Within r²SCAN, orthorhombic Mn<sub>2</sub>FeIr<sub>2</sub>CoAlGa [Pmm2, orthorhombic] (1:1 superlattice) is found to have a mean atomic volume of 13.2 Å³/atom. Within r²SCAN+D3(BJ), monoclinic HfZrTi<sub>2</sub>Te<sub>8</sub> [P2/m, monoclinic] (1:1 superlattice) is found to have a mean atomic volume of 28.8 Å³/atom. Within PET-OMat-S (machine-learned potential), RuWCo2 [P2/m] (4 + 4 superlattice) is found to have a mean atomic volume of 12.6 Å³/atom. CaMgZn2O2S2 [P3m1] (1 + 1 superlattice) was studied in SevenNet-0 (machine-learned potential), where its mean atomic volume equals 16.5 Å³/atom. Within EAM (force field), cubic TaCo<sub>2</sub> [Fd-3m, cubic] is found to have a mean atomic volume of 13.0 Å³/atom. As measured, it has a volume of 12.59 Å³/atom (diffraction). RuInSn [P4/mbm] (1 + 1 superlattice) was studied in MACE-MPA-0 (machine-learned potential), where its mean atomic volume equals 20.4 Å³/atom. tetragonal Sc<sub>2</sub>HfIn [P4/mmm, tetragonal] was studied in r²SCAN, where its mean atomic volume equals 22.8 Å³/atom. Within PBEsol, monoclinic Ca<sub>2</sub>Rh<sub>2</sub>SiGeN<sub>2</sub> [P2<sub>1</sub>/m, monoclinic] (2:2 superlattice) is found to have a mean atomic volume of 15.9 Å³/atom.